First-principles data

[r2SCAN] NdSmO3 [Cm]: ΔEf = -3.67 eV per atom
[PBE] Na2ZrSe3 [C2/m]: ΔEf = -1.31 eV per atom
[r²SCAN+U] MnCrO(PO4) [C2/c]: transport spin polarization for the optimal current direction = 0.0 %, maximal altermagnetic spin-splitting energy = 0.00 eV, mean altermagnetic spin-splitting energy ⟨ΔE⟩ = 0.000 eV, energy of the lowest non-altermagnetic order relative to the lowest altermagnetic order = -7.2 meV per magnetic atom
[HSE06] Li5CSe2 [C2/m]: calculated energy band gap = 3.53 eV
[r2SCAN] Sr2Mn3Bi2O2 [I4/mmm]: atomic volume = 20.8 Å^3/atom
[r²SCAN+rVV10] CsBa2Br4Cl [I4/mcm]: D_calc = 4.47 g/cm^3, energy above the convex hull of competing phases = 44 meV/atom, cohesive energy Ec = 4.05 eV per atom
[PBE] ScFeCo [P4122]: calculated energy band gap = 0.00 eV
[r²SCAN+rVV10] LiBO2 [Cmc21]: ΔEf = -2.56 eV per atom; vs expt.: LiBO2 (P21/c): formation enthalpy -1032.2 kJ/mol (298.15 K)
[HSE06] Cs2TeCl4F2 [I4/mmm]: calculated minimum direct band gap = 3.78 eV
[r²SCAN0] BeCl2 [Pn-3m]: ΔEf = -1.65 eV per atom; vs expt.: BeCl2 (phase not stated): formation enthalpy -1.619 eV/atom (298 K)
[an optimally tuned hybrid with spin-orbit coupling] Ba2MgF6 [P-3m1]: calculated energy band gap = 12.30 eV
[r²SCAN+rVV10] SrEu2HgSe4 [Cmmm]: D_calc = 6.71 g/cm^3, energy above the convex hull of competing phases = 88 meV/atom, cohesive energy Ec = 4.03 eV per atom, density of states at the Fermi level = 0.82 per eV per atom
[optB86b-vdW] P2S2I4 [C2/m]: ΔEf = -0.05 eV per atom
[r2SCAN] ScFe2Si2 [Pbcm], species: O2 SiO2: energy release (−ΔE) on reactive uptake of O2 = 10.55 eV per molecule, first-step O2 uptake by mass = 11.3 %, energy given off on taking up solid SiO2 = 1.78 eV per formula unit of SiO₂, first-step SiO2 uptake by mass = 21.2 %
[r2SCAN] Sr4Fe4O11 [I4/mmm]: largest atomic magnetic moment = 3.68 μB, μ_0M_s = 0.00 T, FM stabilisation energy against the most favourable competing order = -168 meV per magnetic atom; vs expt.: Sr4Fe4O11 (Cmmm): ordered moment 3.55 μB (for Fe, the largest, as the other Fe site stays paramagnetic)
[r²SCAN+rVV10] CuNi4O5 [C2/m]: FM stabilisation energy against the most favourable competing order = -98 meV per magnetic atom
[r2SCAN] BaCrO4 [I41/a]: magnetic moment per atom = 0.00 Bohr magnetons per atom
[r2SCAN] KTlHgF6 [P-6]: D_calc = 7.74 g/cm^3, energy above the convex hull of competing phases = 33 meV/atom, cohesive energy Ec = 3.05 eV per atom
[r2SCAN] Gd3AgGa5 [R32]: magnetic moment per atom = 2.46 Bohr magnetons per atom
[r²SCAN+U] Mn5(AsF6)2F18 [P-1]: ΔEf = -2.35 eV per atom
[r²SCAN+rVV10] BaHfSe3 [Pnma]: shear modulus = 33 GPa, elastic modulus (E) = 86 GPa
[r2SCAN] LiMnAs [P4/nmm]: largest atomic magnetic moment = 4.03 μB, μ_0M_s = 0.00 T, FM stabilisation energy against the most favourable competing order = -421.3 meV per magnetic atom; vs expt.: ordered moment 3.72 μB (tetragonal, antiferromagnetic, for Mn, 1.6 K, neutron powder diffraction)
[HSE06] Hg3Al2Te6 [C2]: calculated minimum direct band gap = 1.29 eV
[r2SCAN] Pb2ReTcO6 [Imma]: magnetic moment per atom = 0.00 Bohr magnetons per atom